DFT results

formula & symmetry & case & functional & remark & formation energy [eV/atom] & observed \\
\hline
Ca4Cu3Ag3Ga2 & R-3m & 1 + 1 superlattice & PET-OMat-S (machine-learned potential) & - & -0.28 & - \\
Au2 K1 P1 & I-42d, no. 122 & - & PET-OMat-S (machine-learned potential) & - & -0.42 & - \\
Al3 Co1 Ni2 Pt1 Ru1 & R3m, no. 160 & SL with (m, n) = (1, 1) & vdW-DF-cx & doubtful: it includes the strain energy of another functional's geometry & -0.52 & - \\
chromium dioxide & R3m, no. 160 & - & LAK & doubtful: it includes the strain energy of another functional's geometry & -1.62 & CrO2 (P42/mnm): formation enthalpy -581.2 kJ/mol, or -2.008 eV/atom \\
BaPbTi2S6 & P4/mmm & 2 + 2 superlattice & TM & doubtful: it includes the strain energy of another functional's geometry & -1.35 & - \\
S1 Sc4 Se1 Zn2 & C2/m, no. 12 & SL with (m, n) = (2, 2) & DFT-r2SCAN & - & -1.18 & - \\
Au1 La2 Li1 O2 S1 Te1 & Pm, no. 6 & SL with (m, n) = (2, 2) & DFT (LDA) & doubtful: it includes the strain energy of another functional's geometry & -2.30 & - \\
GeS2 & I-42d & - & WC & - & -0.33 & GeS2 (P21/c): formation enthalpy -125 kJ/mol (at 298 K, by fluorine bomb calorimetry) \\